First-principles data

GaLa₃O₆ (#36), (110) face by DFT-r2SCAN → r2SCAN E_ads(H₂, molecular) -0.12 eV
ZnAg₂Br₂Cl₂ (#216) by DFT-r2SCAN → formation energy per atom -0.81 eV atom⁻¹
Ga₄ZnCo₂Ge (#35), (201) face, NSP calculation by r²SCAN+rVV10 → surface formation energy 1.20 J m-2
AlZnNa₇Si₃O₁₂ (#1) by DFT-r2SCAN → magnetic moment 0.00 Bohr magnetons per atom
Zr₃Rh₄Te₄ (#121) by DFT-r2SCAN → modulus of rigidity 48 GPa, Young's modulus 127 GPa
Li2Ca11Mg21Ge2O36 (P3m1), (10-11) surface by DFT-r2SCAN (remark: may be polar) → surface formation energy 1.82 J m-2
Al₃RbSb₂Te₂ (#119) by r²SCAN+rVV10 → formation energy per atom -0.57 eV atom⁻¹
BiCu₃Hf₄ (#63), NSP calculation by DFT-r2SCAN → calculated density 11.68 g/cm³, cohesive energy of the solid 5.09 eV atom⁻¹, density of states at the Fermi level 0.493 per eV per atom
GaCu₆Ni₅ (#173), (0001) face by DFT-r2SCAN (remark: on the Ni2Ga side of (0001), nearest to Ni) → H₂ dissociation barrier starting from the gas-phase molecule at the r2SCAN level 0.1 eV
Sc2HfO4S (R-3m) by DFT-r2SCAN → magnetic moment 0.00 Bohr magnetons per atom
V₂TaCs₄PN₈ (#122) by r²SCAN+rVV10 → magnetic moment 0.00 Bohr magnetons per atom
B₂TeF₆ (#4) by r²SCAN+rVV10 → calculated minimum direct band gap 2.01 eV
ZrHf₂CN₂ (#15) by DFT-r2SCAN → magnetic moment 0.00 Bohr magnetons per atom
WTa₆N₇ (#174), (24-61) face by DFT-r2SCAN → surface formation energy 2.93 J m-2
BiBa₃O₅ (#8) by r²SCAN+rVV10 → modulus of rigidity 30 GPa, Young's modulus 79 GPa
Pt₆NbTi₂ (#71), (110) face, sites: 1 by RPA, on RPBE's structures → ΔE_H* (RPA) -0.48 eV
RbThS2 (R-3m) by DFT-r2SCAN → calculated density 5.52 g/cm³, ΔE vs. competing phases 69 meV atom⁻¹, cohesive energy of the solid 5.06 eV atom⁻¹, density of states at the Fermi level 0.75 per eV per atom
Ni₃Ge₂Sb (#191) by DFT (LDA) → modulus of rigidity 68 GPa, Young's modulus 178 GPa
V₂Ag₅O₈ (#81) by DFT-r2SCAN → calculated E_g 0.00 eV
CoSbO₄ (#113) by r²SCAN+U → formation energy per atom -1.42 eV atom⁻¹
Al₁₆In₁₅MoSb₃₂ (#111) by r²SCAN+rVV10 (remark: the magnetic order is undecided) → max. atomic moment 2.12 μ_B, saturation magnetisation μ_0M_s 0.02 T, energy by which FM order is favored over the best competing order 0.0 meV per magnetic atom
Al₄ZnCo₅ (#123) by DFT-r2SCAN → magnetic moment 0.00 Bohr magnetons per atom
LaTeCl (#62) by r²SCAN+rVV10 → modulus of rigidity 31 GPa, Young's modulus 80 GPa
LaCs₃H₆ (#225) by an estimate of Ce³⁺'s light (PBEsol ΔSCF and a learned potential's force constants, scaled to measurement) → estimated Ce³⁺ 5d–4f photoluminescence (PL) energy 2.01 eV
EuB2O4 (Pccn) by DFT-HSE06 → mean atomic volume 11.5 Å³ per atom; vs experiment: EuB2O4 (Pbcn): volume = 12.34 Å³/atom (diffraction)
hexagonal Ti₅Si₃, (0001) face by DFT-r2SCAN → surface formation energy 2.15 J m-2
NiScP (#62), neutral Ni vacancy (V(Ni)) by DFT-r2SCAN → change in total cell magnetization due to one vacancy 0.00 μ_B
Pb₅La₈Sb (#82) by r²SCAN+rVV10 → formation energy per atom -0.92 eV atom⁻¹
Tl₂Ge₄O₉ (#176) by DFT-r2SCAN → modulus of rigidity 22 GPa, Young's modulus 60 GPa
Lu6Sc5SiO17N (Cm) by r²SCAN0 → formation energy per atom -3.68 eV atom⁻¹
Al₃Zn₂Sb₃Te₂ (#44) by r²SCAN+rVV10 → magnetic moment 0.00 Bohr magnetons per atom
WTi₃Sb₂O₁₂ (#167) by DFT-HSE06 → calculated E_g 4.00 eV